## TiHfMgBaO₆ in #47
WC results
calculated band gap: 2.23 eV

## ordered CuIn₀.₅Ga₀.₅O₂ in #164
HSE03 results
calculated band gap: 1.44 eV

## Tl6TaNbO8 in Amm2
RPBE results
calculated band gap: 1.27 eV

## HgCd₅Se₃Te₃ in #8, +1% uniaxial strain parallel to [100]
WC results
calculated band gap: 0.00 eV

## ordered MoSe₀.₅Te₁.₅, 2D slab, in-plane strain: +0.75%, biaxial
DFT-LDA results
calculated band gap: 0.00 eV

## CuAlTe2 in P3m1, -2% biaxial strain in the (0001) plane
PBE0 results
calculated band gap: 0.86 eV
expt.: unstrained CuAlTe2 (I-42d): band gap 2.06 eV

## NbTiN₂ in #123, -1.6% uniaxial strain parallel to [001]
AM05 results
calculated band gap: 0.00 eV

## ordered GeS₀.₅Se₀.₅ in #14
HSE06@PBE results
calculated band gap: 1.55 eV
expt.: GeS0.5Se0.5 (alloy, Pnma): band gap 1.38 eV (polarised absorption and photoreflectance)

## SnSi₂O₆ in #21, at 12 GPa
HSE results
calculated band gap: 3.92 eV

## SnPbI₄ in #166
r2SCAN+rVV10 results
calculated band gap: 2.22 eV

## Au₂CaSi₂ in #139
GGA-PBEsol results
calculated band gap: 0.00 eV

## BeInP in #129
GGA-PBEsol results
calculated band gap: 0.00 eV

## Ge₂Sb₂Se₂Te₃ in #8, +0.75% isotropic strain within the (100) plane
GGA-PBEsol results
calculated band gap: 0.00 eV

## Nb₃Sr₂BaO₉ in #123, under biaxial strain of +2.4% in the (110) plane, other dimensions fixed
SCAN results
calculated band gap: 0.00 eV

## Ga4SeS3 in P3m1, +1% biaxial strain in the (0001) plane
PBEsol+D3 results
calculated band gap: 1.10 eV

## 8H-ZnS in P63mc
GGA-PBE results
calculated band gap: 2.03 eV
expt.: band gap 3.83 eV (8H)